Simulation summary

1. ordered Sn₀.₂₅Ge₀.₇₅ (I4̄2d, No. 122): PBE calculated energy gap 0.00 eV
2. Cl₂MgP₂Ti₂ (Cm, No. 8): PBEsol calculated energy gap 0.00 eV
3. WO3 (Pm-3m), -1% biaxial strain in the (110) plane: PBE0@PBE calculated energy gap 2.77 eV [measured: WO3 (P21/c): band gap 2.8 eV (n-type)]
4. Pt₂Si (P6₃/mmc, No. 194), pressurized to 12 GPa: r2SCAN+rVV10 calculated energy gap 0.00 eV
5. 4H-SiC (P63mc), +2% uniaxial strain along [0001]: GFN1-xTB (tight binding) calculated energy gap 2.33 eV [measured: unstrained SiC (4H, P63mc): band gap 3.26 eV (indirect)]
6. BaO₆SrZr₂ (Amm2, No. 38): PBEsol calculated energy gap 3.21 eV
7. F₆PbZn (P4/mmm, No. 123): PBE calculated energy gap 0.00 eV
8. Ba2HfPbO6 (P4/mmm), +2.4% uniaxial strain along [001]: r²SCAN calculated energy gap 0.56 eV
9. Sn2SeTe, sheet, +3% biaxial strain in its plane: WC calculated energy gap 0.85 eV
10. CoRh2 (Fm-3m): r²SCAN calculated energy gap 0.00 eV
11. O₆RuSnSr₂ (C2/m, No. 12), under uniaxial strain of +2% in the [001] direction: PBE calculated energy gap 0.00 eV
12. CaCl₆PbSn (P312, No. 149), -2.4% (0001) biaxial strain: optB88-vdW calculated energy gap 3.05 eV
13. kutnohorite C₂CaMnO₆, keeping the CaMgC₂O₆ lattice: B3LYP calculated energy gap 4.94 eV
14. Ge₇SSe₇Sn (Pm, No. 6), under uniaxial strain of -0.75% in the [001] direction: rVV10 calculated energy gap 0.71 eV
15. Mo2S3Se (P3m1), +0.5% uniaxial strain along [11-20]: HSE06@PBE calculated energy gap 1.16 eV [measured: Mo2S3Se (alloy, P63/mmc): optical gap 1.79 eV (1 layer, photoluminescence)]
16. delafossite ScAgO2 (R-3m): HSEsol calculated energy gap 3.59 eV [measured: optical gap 3.8 eV (powder, diffuse reflectance)]
17. α-N₄Si₃, +0.5% (0001) biaxial strain: PBE+D3(BJ) calculated energy gap 4.62 eV [measured: unstrained N4Si3 (P31c): optical gap 5.6 eV (powder, diffuse reflectance edge)]
18. ordered Si₀.₅Ge₂.₅P₄ (Pm, No. 6), pressurized to 4 GPa: revTPSS calculated energy gap 0.00 eV
19. CdS (P6₃mc, No. 186): PBE calculated energy gap 1.05 eV [measured: CdS (phase not stated): band gap 2.4 eV (bulk macrocrystals)]
20. BaPbTi2O6 (Cm): PBE calculated energy gap 2.52 eV
21. GeO₆Pb₂ (C2, No. 5): mBJ calculated energy gap 1.23 eV
22. AgCdHf₂ (P4mm, No. 99), +3% (001) biaxial strain: SCAN calculated energy gap 0.00 eV
23. Cs4TlF5 (C2/m): HSE06@PBE calculated energy gap 5.83 eV
24. N₈Nb₇Ti (Pmmm, No. 47): PBEsol calculated energy gap 0.00 eV